First-principles data

Formula; Space group; Method; r2SCAN volume at 300 K including vibrational effects [Å³/atom]; experimental value
Zn₂Ge₃O₈; P4₃32, No. 212; r2SCAN, at 300 K with vibrations; 10.77; volume = 10.65 Å³/atom (diffraction)